| Formula | Space group | Functional | Cell volume per atom [Å³/atom] | observed |
|---|---|---|---|---|
| alpha-SnS | - | rVV10 | 26.0 | volume = 24.19 Å³/atom (diffraction) |
| TaPtS2Se2 | C2/m | rVV10 | 22.2 | - |
| TiPtNi | No. 44 | DFT-PBEsol | 13.5 | - |
| Sb | P63/mmc | DFT-PBEsol | 26.0 | volume = 25.11 Å³/atom (diffraction) |
| KSnF3 | No. 221 | DFT-PBE | 20.8 | KSnF3 (P-1): volume = 19.00 Å³/atom (293 K, diffraction) |
| GaAlN2 | No. 156 | PET-OMat-S+D3(BJ) (machine-learned potential) | 11.0 | - |
| Hf2WMo3N6 | No. 156 | DFT-PBEsol | 10.4 | - |
| Pt6InP | P4/mmm | DFT-PBE | 15.9 | - |